* SrYO2 [R-3m]: r²SCAN ρ_calc 5.69 g/cm^3, E_compound − E_competing phases 182 meV atom⁻¹, cohesive energy 5.89 eV atom⁻¹, DOS at the Fermi level 0.28 per eV per atom
* rhombohedral CuB2O4 [R-3]: r²SCAN+U volume 8 Å³/atom [expt.: CuB2O4 (I-42d): volume = 8.82 Å³/atom (diffraction)]
* trigonal LaSn3Si3 [P-3]: r²SCAN volume 24 Å³/atom
* monoclinic Cu2GeO4 [C2/m], transition: Néel: HSE06 fit to orders, Monte Carlo Néel temperature from HSE06 energy mapping 134 K [expt.: Cu2GeO4 (spinel, I41/amd): Néel temperature = 33 K]
* orthorhombic MnAl6: r²SCAN E_f -0.1 eV atom⁻¹ [expt.: formation enthalpy = -86.65 kJ/mol]
* monoclinic Y2NF3 [P2/c]: r²SCAN volume 14 Å³/atom
* hexagonal MgPo [P6_3mc], (21-30)-oriented surface: r²SCAN E_surf 0.3 J m-2
* L10 CoPt: r²SCAN with spin-orbit coupling in second variation orbital contribution μL to the moment of the most magnetic atom in r²SCAN 0.101 μB